When ZnGeCl6 (R-3) is calculated with GGA-PBE, the bulk modulus B is 27 GPa.
When RuCo2NiSi8 (P2/m) (+0.5% biaxial strain in the (001) plane) is calculated with PET-OMat-S (machine-learned potential), the cell volume per atom is 13.7 A^3/atom.
We ran GGA-PBE on Al3GaN4 (Pm-3m) (+0.75% biaxial strain in the (001) plane) and found that its cell volume per atom is 8.9 A^3/atom.
When PbSnS2 (R3m) is calculated with LDA, the E_form is -0.35 eV/atom.
When orthorhombic chromium monoboride (+2% uniaxial strain along [010], other dimensions held) is calculated with GGA-PBEsol (remark: without LO-TO splitting), the top zone-centre optical mode is 830 cm^-1.
When RuCo3Si8 (R-3m) is calculated with AM05, the DOS within ~0.4 eV of EF is 0.363 states/eV per atom.
We ran GGA-PBEsol on InGa2Al3N6 (Cm) and found that its E_form is -0.96 eV/atom.
When Hf3Ti2N5 (C2/m) (-1.5% biaxial strain in the (100) plane) is calculated with GGA-PBE, the DOS within ~0.2 eV of EF is 0.386 states/eV per atom, the energy relative to the unstrained structure is 7.454 meV atom⁻¹ and the mean in-plane normal stress in the tension-positive convention is -7.459 GPa.
When Ba2HfO4 (I4/mmm) is calculated with HSE06@PBE, the computed smallest direct gap is 5.174 eV.
We ran GGA-PBE on B2 TiRu (Pm-3m) (remark: doubtful) and found that its average band velocity magnitude at EF is 6.331 10⁵ m/s.
When Ba3In2O5F2 (I4/mmm) is calculated with GGA-PBE, the computed smallest direct gap is 2.124 eV.
We ran GGA-PBEsol on Cs2NaAgF6 (Fm-3m) and found that its E_form is -2.11 eV/atom.
We ran HSEsol on TeCrO6 (Pm) (on the lattice of WCrO6) and found that its computed bandgap is 1.83 eV.
We ran GGA-PBEsol on Hg4SeTe2S (Aem2) (-2.25% biaxial strain in the (001) plane, other dimensions held) and found that its mean nearest-neighbour distance is 2.607 Å, its d_min(Te–first shell) is 2.767 Å and its maximum first-shell Te–neighbour separation r_max is 2.784 Å.
We ran PET-MAD-S 1.6+D3(BJ) (machine-learned potential) on Al2SeS (P-6m2) (remark: without LO-TO splitting) and found that its top zone-centre optical mode is 464 cm^-1.
When Al4Se3S (P3m1) is calculated with GW (G₀W₀@PBE), the computed smallest direct gap is 3.373 eV.
When CoFe (phase not stated) at ambient pressure is measured, the density is 8.3 g/cm³ (Permendur, nominal 50% Co). We ran GGA-PBEsol on CoFe (Cmmm) (at 6 GPa) and found that its lattice constant a is 2.752 Å, its b is 3.941 Å, its unit-cell parameter c is 3.909 Å, its ρ is 8.991 g/cm3, its mean nearest-neighbour distance is 2.390 Å and its d_min(Fe–first shell) is 2.390 Å.
As measured, AgCl (Fm-3m) has an electronic permittivity of 3.97. As measured, AgCl (chlorargyrite, Fm-3m) has a refractive index of 2.07 (at 589 nm, cubic). We ran PBE+D3(BJ) on zincblende silver(I) chloride (remark: doubtful) and found that its average electronic part of the relative permittivity is 4.026 and its directionally averaged long-wavelength refractive index is 2.006.
We ran WC on NiCu5 (C2/m) (+1% biaxial strain in the (001) plane) and found that its DOS within ~0.2 eV of EF is 0.425 states/eV per atom.
When BaZrNi10 (P6/mmm) (+1% biaxial strain in the (0001) plane) is calculated with GGA-PBE, the DOS within ~0.4 eV of EF is 1.195 states/eV per atom, the degree of spin polarisation around EF is -36.29 %, the max. atomic spin moment ms is 0.417 μB, the energy relative to the unstrained structure is 1.806 meV atom⁻¹ and the mean in-plane normal stress in the tension-positive convention is 2.272 GPa.
When Ta4BC (I422) is calculated with r²SCAN, the DOS within ~0.4 eV of EF is 0.408 states/eV per atom.
We ran r²SCAN on In3As2Sb (P3m1) and found that its cell volume per atom is 30.7 A^3/atom.
In the lab, CaH2O2 (P-3m1) shows a volume of 10.96 Å³/atom (diffraction). We ran rev-vdW-DF2 on portlandite CaH2O2 and found that its cell volume per atom is 10.7 A^3/atom.
We ran GGA-PBE on a two-dimensional crystal of hafnium ditelluride (HfTe2) (+3% biaxial strain in its plane) and found that its ionization potential (IP) is 4.80 eV.
We ran GGA-PBE on La2LuAlO6 (R-3) and found that its E_form is -3.40 eV/atom.
We ran optB88-vdW on CuAlPt2F12 (P-1) (remark: doubtful) and found that its hole effective mass mh* harmonically averaged over directions is 4.343 m_e.
When In2GaAsSb2 (P3m1) is calculated with optB88-vdW (remark: doubtful), the single-crystal elastic constant C44 is 19.18 GPa, the Poisson's ratio (Voigt–Reuss–Hill average) is 0.299, the hardness (Vickers, empirical estimate) is 2.894 GPa, the longitudinal acoustic velocity (polycrystalline average) is 3.567 km/s, the vt (polycrystal) is 1.910 km/s and the elastic Debye temperature θD is 198.9 K.
We ran optB88-vdW on rhombohedral perovskite lanthanum aluminum oxide and found that its hole effective mass mh* harmonically averaged over directions is 1.652 m_e.
We ran PET-OMat-S (machine-learned potential) on Cs2RbAsBr6 (Fm-3m) (+0.5% biaxial strain in the (001) plane) and found that its cell volume per atom is 42.4 A^3/atom.
Experiment gives unstrained Y2O3 (Ia-3) a volume of 14.81 Å³/atom (diffraction). When A-type yttrium(III) oxide (+3% biaxial strain in the (11-20) plane) is calculated with MS2, the cell volume per atom is 13.9 A^3/atom.
We ran PET-OMat-S (machine-learned potential) on MnFeCo3Pd3 (Pmmm) (+3% shear strain between [100] and [001]) and found that its energy relative to the unstrained structure is 3.920 meV atom⁻¹ and its τ_shear is 3.197 GPa.
We ran GGA-PBEsol on HfCrC (P3m1) and found that its cell volume per atom is 12.5 A^3/atom.